{"formula": "ZrTiS4", "sg": "P-4m2", "xc": "MACE-MPA-0 (machine-learned potential)", "average volume per atom [Å³ per atom]": 19.2}
{"formula": "Ag5CoSn2", "sg": "Pmm2", "xc": "MACE-MPA-0 (machine-learned potential)", "bulk modulus [GPa]": 75}
{"formula": "Cu2CoMnO4", "sg": "I-4m2", "xc": "PW91", "magnetization M [μB/atom]": 0.67}
{"formula": "Ni3RhAl4", "sg": "Im-3m", "xc": "PBE", "average volume per atom [Å³ per atom]": 12.6}
{"formula": "VGe2 (vanadium digermanide)", "sg": "Pnma", "xc": "PBE", "computed band gap E_g [eV]": 0.00}
{"formula": "ZrSn3S8", "sg": "P-3m1", "xc": "r2SCAN+rVV10", "m_h* (harmonic average over directions) [m_0]": 0.747}
{"formula": "MoIrGe2", "sg": "P21", "xc": "PET-OMAD-S (machine-learned potential)", "Voigt–Reuss–Hill shear modulus [GPa]": 73.65, "Young's modulus (Voigt–Reuss–Hill average) [GPa]": 194.8, "isotropic Poisson ratio (VRH)": 0.323, "longitudinal sound velocity v_l (polycrystalline) [km/s]": 4.811, "aggregate shear-wave velocity V_S [km/s]": 2.461, "Debye temperature (elastic) [K]": 334.4}
{"formula": "Li2ZrSO6", "sg": "R3", "xc": "LDA", "remark": "doubtful: it includes the strain energy of another functional's geometry", "enthalpy of formation [eV per atom]": -2.33}
{"formula": "PbRu2SnO6", "sg": "P4/mmm", "xc": "LDA", "volumetric mass density [g/cc]": 8.853, "average nearest-neighbor distance [angstrom]": 2.096, "lattice parameter a [angstrom]": 3.892, "unit-cell parameter c [angstrom]": 7.728, "mean bond length between the Ru site and its 6 nearest neighbours [angstrom]": 1.942}
{"formula": "Sn2SeTe", "sg": "P4/mmm", "case": "at a pressure of 1.5 GPa", "xc": "r2SCAN", "average volume per atom [Å³ per atom]": 29.1}
{"formula": "NaCl-type indium monoselenide", "xc": "SCAN", "density of states within about 0.2 eV of the Fermi energy [states/eV per atom]": 0.482, "mean Fermi speed [10⁵ m/s]": 8.537, "Voigt–Reuss–Hill shear modulus [GPa]": 15.12, "Young's modulus (Voigt–Reuss–Hill average) [GPa]": 42.07, "elastic stiffness c11 [GPa]": 76.08, "elastic stiffness c12 [GPa]": 58.90}
{"formula": "spinel CdCr2S4", "sg": "Fd-3m", "case": "spins ferromagnetic", "xc": "PBEsol", "average volume per atom [Å³ per atom]": 18.7, "measured": "CdCr2S4 (Fd-3m): volume 19.05 Å³/atom (diffraction)"}
{"formula": "HfZr", "sg": "R-3m", "xc": "PBE", "bulk modulus [GPa]": 96}
{"formula": "InBiC3N6", "sg": "R3c", "xc": "LDA", "m_h* (harmonic average over directions) [m_0]": 2.427}
{"formula": "Cd4SSeTe2", "sg": "Pm", "case": "under uniaxial strain of -0.5% in the [010] direction", "xc": "HSE06", "computed direct gap E_g,dir [eV]": 0.681}
{"formula": "α-beryllium iodide", "xc": "PBE+D3(BJ)", "remark": "without LO-TO splitting", "ω_max(Γ) [cm⁻¹]": 499}